With DFT-PBEsol, we obtain for Ti3Al5 (space group Pmmm) a density of states N(E) averaged over approximately EF ± 0.2 eV of 0.589 states/eV per atom.

Calculations on BaTiO3 (space group Amm2) (-1.5% biaxial strain in the (010) plane) with DFT-PBEsol yield a lattice parameter a of 3.895 Å, a lattice parameter b of 5.695 Å, a c-axis length of 5.587 Å, a crystallographic density Dx of 6.248 g/cm3, a mean nearest-neighbour (NN) spacing of 2.066 Å and a minimum distance from Ba to its nearest neighbors of 2.720 Å. Experiment gives BaTiO3 (Amm2) a = 3.981, b = 5.671, c = 5.69 Å (diffraction, on the paper's own axes). Experiment gives unstrained BaTiO3 (perovskite, P4mm) a density of 6.02 g/cm³.

With PBE+U, we obtain for ScNiO₃ (space group Pnma) a mean atomic volume of 11 Å³ per atom.

With DFT-PBE, we obtain for LiCuS (space group P6₃/mmc) ((0001) in-plane biaxial strain of +3%, no out-of-plane cell relaxation) a wavenumber of the lowest-lying optical phonon at the Brillouin zone centre (negative if imaginary) of 48.20 cm-1.

With r2SCAN+rVV10, we obtain for NaLuTi₂O₆ (space group Amm2) (external pressure of 2.5 GPa) (remark: doubtful: the k-points may have missed a band edge, or a crossing of bands) an average electron effective mass of 1.69 mₑ.

With DFT-PBEsol, we obtain for MgCdGa₂Al₂O₈ (space group Imm2) (uniaxially strained by +2% along [100], zero transverse strain) an average electron effective mass of 0.28 mₑ.

Calculations on Mg₂LaTe₃F (space group P6̄m2) with DFT-PBEsol yield an enthalpy of formation of -1.7 eV atom⁻¹.

Calculations on Na₂Si₂O₅ (sodium disilicate) (space group P4/mmm) with MACE-MPA-0+D3(BJ) (machine-learned potential) yield a mean atomic volume of 10 Å³ per atom. When Na2Si2O5 (P21/c) is measured, the volume is 12.80 Å³/atom (diffraction).